Crystal	Space group	Case	Method	Remark	Result	lab value
diiron phosphide	Fm-3m, #225	keeping the Ir2P lattice	PW91	-	net moment 0.90 μB/atom	Fe2P (P-62m): net moment 0.98 μB/atom (by magnetisation measurements, on a single crystal)
m-hafnia	-	-	SCAN	doubtful: it includes the strain energy of another functional's geometry	energy of formation -3.93 eV/atom	formation enthalpy -1144 kJ/mol, or -3.953 eV/atom (monoclinic)
Bi2SbTe3	P3m1, #156	-	LDA	-	energy of formation -0.15 eV/atom	-
Ta2Nb2CN3	C2/m, #12	-	AM05	doubtful: it includes the strain energy of another functional's geometry	energy of formation -1.08 eV/atom	-
RuNiSi2	P21, #4	[001] axis strained by -3%, remaining dimensions unchanged	PBEsol	-	lowest optical phonon at the zone centre (negative if imaginary) 149.7 cm⁻¹	-
GST124	-	two-dimensional structure	PBEsol	doubtful	ionization energy 4.55 eV	-
ZrMoN2	P-6m2, #187	-	PBE	-	energy of formation -0.91 eV/atom	-
MoReS4	P-6m2, #187	-	r²SCAN+D3(BJ)	-	volume 17.9 Å³/atom	-
GaSc3O6	R3, #146	biaxially strained by -1% in the (0001) plane	PBEsol	-	energy relative to the unstrained cell 2.850 meV/atom; mean in-plane stress, positive in tension -3.862 GPa	-
Cu6Al5	C2/c, #15	-	PBEsol	-	lattice constant a 10.50 Å; lattice constant b 6.703 Å; lattice constant c 9.065 Å; density 5.473 g/cm³; mean distance to the nearest neighbour 2.444 Å; β of the conventional cell 100.8 °	-
MgMn6P4	Amm2, #38	-	PBE	-	energy of formation -0.57 eV/atom	-
In4GaAlAs6	Cm, #8	-	rSCAN	-	hole mass (harmonic mean over directions) 0.077 m_e	-
K2TaNbO6	P4/mmm, #123	-	RPBE	doubtful: it includes the strain energy of another functional's geometry	energy of formation -2.40 eV/atom	-
ordered MgCl1.5Br0.5	P3m1, #156	-	PBE+D4	-	volume 23.4 Å³/atom	-
Pb2BiTaO6	R-3, #148	-1% [11-20] uniaxial strain	MACE-MPA-0 (machine-learned potential)	-	energy relative to the unstrained cell 0.374 meV/atom; uniaxial stress, positive in tension -0.753 GPa	-
Hf4Zr3Sn	Pmm2	-0.5% uniaxial strain along [010]	PBEsol	-	volume 21.7 Å³/atom	-